DFT results

* Rb3 Sb7 (P6₃mc): r²SCAN heat of formation -0.35 eV atom⁻¹
* Au1 S2 V1 (R3̄m), without spin polarization: r²SCAN atomic volume 17.1 Å³/atom; vs expt.: Au1 S2 V1 (P63/mmc): volume = 16.49 Å³/atom (diffraction)
* Cr1 Nb1 O6 V1 (P312): PBE calculated density 5.12 g/cm^3, energy above the lowest-energy combination of other phases 113 meV atom⁻¹, crystal binding energy relative to isolated atoms 6.18 eV atom⁻¹, density of states at the Fermi level 0.34 per eV per atom
* Fe2 S3 Tl1 (Cmcm): r²SCAN atomic volume 22.7 Å³/atom; vs expt.: volume = 22.03 Å³/atom (diffraction)
* Zn2TeS (Pmc21): r2SCAN+rVV10 atomic volume 23.5 Å³/atom
* Cu9 Fe10 Li1 O20 (P2/m): r2SCAN+U shear modulus G 49 GPa, elastic modulus 133 GPa
* Cl6 Cu1 Na2 Ni1 (P2₁/c): r2SCAN+rVV10 heat of formation -1.40 eV atom⁻¹
* Ac1 Ba1 Fe1 Mn1 O6 (F4̄3m): r²SCAN maximum local magnetic moment 3.79 μ_B, saturation magnetization 0.76 T, energy change from FM to the most stable non-FM ordering 10 meV per magnetic atom
* Bi1 Cl6 Cs1 (C2/c): PBE heat of formation -0.99 eV atom⁻¹
* F12 Li2 V5 (R3̄): r2SCAN+U (remark: the magnetic order is undecided) maximum local magnetic moment 2.28 μ_B, saturation magnetization 0.15 T, energy change from FM to the most stable non-FM ordering -94 meV per magnetic atom
* Al3 Ba2 Si1 (Pmm2): r²SCAN heat of formation -0.37 eV atom⁻¹
* Cr1 F5 V1 (C2/c): PBE+U maximum local magnetic moment 3.08 μ_B, saturation magnetization 0.00 T, energy change from FM to the most stable non-FM ordering -3 meV per magnetic atom; vs expt.: saturation moment per atom = 0.123 μB
* ScFe2H4 (I41/a): r²SCAN calculated density 4.87 g/cm^3, energy above the lowest-energy combination of other phases 102 meV atom⁻¹, crystal binding energy relative to isolated atoms 3.48 eV atom⁻¹, density of states at the Fermi level 0.23 per eV per atom
* BaZrN2 (P4/nmm): HSE06 calculated bandgap energy 2.10 eV; vs expt.: band gap = 1.97 eV (polycrystal, optical absorption edge)
* Al1 Cs2 I6 Li1 (Fm3̄m): r2SCAN+rVV10 heat of formation -1.28 eV atom⁻¹
* Co2 Ge1 Si2 (P3m1): r²SCAN atomic volume 12.2 Å³/atom
* OsReO4 (Cmmm): r²SCAN heat of formation -1.25 eV atom⁻¹
* Ta4V2N3 (C2/m): r²SCAN shear modulus G 154.1 GPa, elastic modulus 389 GPa
* manganous ferrite (I4̄2m): r2SCAN+U heat of formation -1.66 eV atom⁻¹; vs expt.: MnFe2O4 (Fd-3m): formation enthalpy = -1229 kJ/mol (298 K)
* Co2 H3 Mn2 O8 (Pm): r²SCAN maximum local magnetic moment 3.19 μ_B, saturation magnetization 0.00 T, energy change from FM to the most stable non-FM ordering -41 meV per magnetic atom
* Cr2 Ga1 N1 (P6₃/mmc): r²SCAN heat of formation -0.46 eV atom⁻¹
* NaCl3 (Cmcm): r²SCAN heat of formation -1.07 eV atom⁻¹
* Br9 Cs3 W2 (R3m): r²SCAN calculated bandgap energy 1.90 eV
* Y2FeGe6 (Amm2): r²SCAN (remark: the magnetic order is undecided) maximum local magnetic moment 1.93 μ_B, saturation magnetization 0.00 T, magnitude of the spin polarization at the Fermi level 0.0 %, energy change from FM to the most stable non-FM ordering -4 meV per magnetic atom
* Cr1 O6 V1 Y2 (P2₁/c): PBE maximum local magnetic moment 2.29 μ_B, saturation magnetization 0.00 T, energy change from FM to the most stable non-FM ordering -21 meV per magnetic atom
* B4 Os2 Pa2 Ru3 (Fmmm): r²SCAN calculated density 13.10 g/cm^3, crystal binding energy relative to isolated atoms 7.12 eV atom⁻¹, density of states at the Fermi level 0.50 per eV per atom
* Ag1 Cu4 Lu1 S4 (P2₁/c): HSE06 calculated minimum direct energy gap 1.84 eV, calculated density 6.57 g/cm^3, energy above the lowest-energy combination of other phases 32 meV atom⁻¹
* B2 C2 Mg1 (Pnnm): HSE06 calculated minimum direct energy gap 2.60 eV, calculated density 2.53 g/cm^3, energy above the lowest-energy combination of other phases 7 meV atom⁻¹
* Al2 Fe1 Ru1 (Fm3̄m), without spin polarization: r²SCAN heat of formation -0.37 eV atom⁻¹
* B1 Be1 C1 N3 (P2₁): derived from r2SCAN and from AFQMC on cohesion (with the RPA's size correction) E_coh/V (AFQMC) 0.770 eV/Å³
* Rb2 S7 Sb4 (P2₁/c): r2SCAN+rVV10 atomic volume 28.1 Å³/atom; vs expt.: volume = 28.39 Å³/atom (diffraction)
* B2 Ti1 V2 (Pmc2₁): r²SCAN heat of formation -0.73 eV atom⁻¹